Calculations on C₂H₄N₂O₂ (P2₁/c, monoclinic) with r²SCAN+D3(BJ) yield an energy of formation of -0.47 eV per atom. As measured, it has a formation enthalpy of -331 kJ/mol (from enthalpy of combustion). With GGA-PBEsol, we obtain for MgTiF₆ (Fm3̄m, cubic) an energy of formation of -3.51 eV per atom. Calculations on Nb6Mo5Pt (Immm) with GGA-PBEsol yield an energy of formation of -0.21 eV per atom. With r²SCAN+D3(BJ)-ATM, we obtain for In3Al2Ga2N2As5 (Cm) an energy of formation of -0.39 eV per atom. Calculations on Gd₆As₂P₃Te (C2/m, monoclinic) with HSE06 hybrid DFT yield an energy of formation of -1.74 eV per atom. Calculations on Mg₄Au₃Sn (R3̄m, rhombohedral) with r2SCAN meta-GGA yield an energy of formation of -0.46 eV per atom. With MS2, we obtain for Hf₂RhHg₃ (P4mm, tetragonal) an energy of formation of -0.30 eV per atom. With RPA@r²SCAN, we obtain for CdZr2Mo (P4/mmm) an energy of formation of -0.10 eV per atom.